First-principles data

When SrAg4PbO4 [C2] (-1.5% biaxial strain in the (010) plane) is calculated with PBE, the longest distance from Ag to its first shell of neighbours is 2.099 Å and the strain normal to the (010) plane is 2.474 %.
We ran r²SCANh on ordered Ge0.25Si0.75 [P-3m1, #164] and found that its theoretical smallest direct gap is 1.385 eV.
We ran PBE on Nb3Cr2N5 [C2/m] (+2.4% biaxial strain in the (100) plane) and found that its longest distance from N to its first shell of neighbours is 2.258 Å and its strain normal to the (100) plane is -1.911 %.
We ran LDA on AuCu3-type lanthanum tristannide (+2.25% uniaxial deformation along [001]) and found that its volume is 26.3 Å³/atom. In experiments on unstrained LaSn3 (Pm-3m), the volume is 27.34 Å³/atom (diffraction).